Simulation summary

Compound & Space group & System & Theory & Remark & Result & expt. \\
\hline
LiNbO3 & Cmcm & - & PET-OMAD-S (machine-learned potential) & - & Hill-averaged shear modulus G_H 25.69 GPa; Young's modulus (Voigt–Reuss–Hill average) 68.99 GPa; relative total energy (R3c phase taken as zero) 145.4 meV/atom; ν_H 0.343; longitudinal wave speed c_L in a polycrystal 5.495 km/s; transverse sound velocity v_t of the polycrystalline aggregate 2.687 km/s & LiNbO3 (R3c): Young's modulus 170 GPa, longitudinal speed of sound 7300 m/s (single crystal, quasi-longitudinal wave, about 5 deg from Z axis in Y-Z plane), transverse speed of sound 3600 m/s, or 3.6 km/s (single crystal, quasi-shear wave, about 5 deg from Z axis in Y-Z plane); LiNbO3 (trigonal, R3c): shear modulus 66.2 GPa (single crystal, 293 K, Hill average of single-crystal constants, adiabatic, resonance), Poisson's ratio 0.258 (single crystal, 293 K, Hill average of single-crystal constants, adiabatic, resonance) \\
VTaO4 & I-4m2 & -3% biaxial strain in the (110) plane & MACE-MPA-0 (machine-learned potential) & - & mean atomic volume 12.5 Å^3/atom & - \\
Ta2W2CN & P2/m & +0.75% uniaxial strain along [100] & DFT (PBEsol) & - & calculated electronic band gap 0.00 eV & - \\
ZnTiIr2 & Fm-3m & - & DFT (r2SCAN) & - & theoretical density 14.70 g/cm3; mean nearest-neighbour (NN) spacing 2.633 angstrom; unit-cell parameter a 6.081 angstrom; average Ir-site bond length (8 nearest neighbors) 2.633 angstrom & - \\
Y2InN3 & P-3m1 & at 10 GPa & PBE+D3(BJ)-ATM & without LO-TO splitting & highest Γ-point phonon frequency 596 cm-1 & - \\
TeSnO4 & Cmmm & - & SevenNet-l3i5 (machine-learned potential) & - & formation energy from the elements -1.21 eV/atom & - \\
YAlO3 & R32 & - & MACE-MPA-0 (machine-learned potential) & without LO-TO splitting & highest Γ-point phonon frequency 676 cm-1 & - \\
KFeTe2 & C2/c & -1.5% biaxial strain in the (010) plane & PBE+U & - & maximum site-projected spin moment 3.487 μB & - \\
D022 VAl3 & - & - & DFT (PBEsol) & - & formation energy from the elements -0.28 eV/atom & formation enthalpy -111 kJ/mol (at 298 K, by calorimetry) \\
Sr2OCl2 & Cmmm & at 3 GPa & DFT (r2SCAN) & - & unit-cell parameter a 4.956 angstrom; b 13.34 angstrom; lattice parameter c 3.423 angstrom; theoretical density 3.846 g/cm3; mean nearest-neighbour (NN) spacing 2.659 angstrom; minimum first-shell coordination distance d_min of O 2.382 angstrom & - \\
V4AlS8 & F-43m & - & DFT (PBE) & - & net magnetization 0.38 μ_B/atom & - \\
tetragonal ZrO2 & - & at 6 GPa & DFT-LDA & - & calculated direct gap E_g,dir 4.105 eV & ZrO2 (tetragonal, P42/nmc): smallest direct gap 5.87 eV (film, nanostructure, 5 nm layers in Al2O3 nanolaminate, Al2O3 absorption subtracted, optical transmission and reflection) \\
W2CSi & R-3m & - & DFT (PBEsol) & - & mean atomic volume 12.6 Å^3/atom & - \\
10H-SiC & P3m1 & - & DFT (r2SCAN) & - & mean atomic volume 10.4 Å^3/atom & volume 10.34 Å³/atom (diffraction) \\
ordered Si0.5Sn0.5 & Fm-3m & - & DFT (r2SCAN) & - & DOS within ~0.2 eV of E_F 0.502 states/eV per atom; mean carrier speed at the Fermi energy 12.98 10⁵ m/s & - \\
SrAgMnAs2 & I-4m2 & - & optB88-vdW & doubtful: it includes the strain energy of another functional's geometry & formation energy from the elements -0.48 eV/atom & - \\
SiGe5 & I-4m2 & - & DFT-LDA & - & calculated electronic band gap 0.47 eV & - \\
cubic SrZrO3 & - & at 5 GPa & PBE0@PBE & - & calculated electronic band gap 5.95 eV & - \\
Hg6TeS2Se3 & Cm & - & PET-OMAD-S (machine-learned potential) & - & mean atomic volume 27.6 Å^3/atom & - \\
SiIn & I-4m2 & - & DFT-LDA & - & formation energy from the elements 0.35 eV/atom & - \\
CoPdTe4 & P2/m & -2.4% biaxial strain in the (001) plane & DFT-LDA & - & calculated electronic band gap 0.00 eV & - \\
cubic Rb2S & - & at 3 GPa & DFT (PBE) & - & mean atomic volume 34.9 Å^3/atom & Rb2S (Fm-3m) at ambient pressure: volume 37.31 Å³/atom (diffraction) \\
ordered Sc0.75In0.25N & Cmmm & +2% uniaxial strain along [001] & SevenNet-0 (machine-learned potential) & - & energy relative to the unstrained structure 3.645 meV/atom; uniaxial tensile stress (negative in compression) 4.926 GPa & - \\
Na2Se & P6_3/mmc & at 0.5 GPa & DFT (PBE) & - & lowest zone-center optical phonon frequency (negative if imaginary) -42.25 cm-1 & - \\
HfSnSe4 & P-3m1 & - & PBE+D3(BJ) & doubtful: the gap is so narrow that the bands may be inverted & electron band mass 0.36 m_e & - \\
ordered Ga0.5Al0.5As0.5Sb0.5 & R3m & +1.5% uniaxial strain along [0001] & DFT (PBEsol) & - & mean atomic volume 26.0 Å^3/atom & - \\
H2NiO2 & P-3m1 & started as P-3m1 & r2SCAN+rVV10 & - & unit-cell parameter a 3.113 angstrom; lattice parameter c 4.429 angstrom; theoretical density 4.141 g/cm3; mean nearest-neighbour (NN) spacing 1.187 angstrom; minimum Ni–neighbor distance d_min 2.061 angstrom & a = 3.12 Å (hexagonal), density 3.97 g/cm³ (β) \\
ZrSSe & - & isolated sheet, +3% biaxial strain in its plane & DFT (PBEsol) & without LO-TO splitting & highest Γ-point phonon frequency 299 cm-1 & - \\
beta-quartz SiO2 & - & +4.5% uniaxial strain along [1-100] & DFT (PBE) & - & calculated direct gap E_g,dir 6.170 eV & unstrained SiO2 (P42/mnm): optical gap 8.75 eV (single crystal, 290 K, optical absorption threshold) \\
BiNbC2 & P6_3mc & - & PBE+D3(BJ) & - & mean atomic volume 18.2 Å^3/atom & - \\
ordered CdS0.5Se0.5 & P-4m2 & - & AM05 & - & formation energy from the elements -0.60 eV/atom & - \\
Cu3HgC & Pm-3m & -2.4% biaxial strain in the (001) plane & MACE-MPA-0 (machine-learned potential) & without LO-TO splitting & highest Γ-point phonon frequency 516 cm-1 & - \\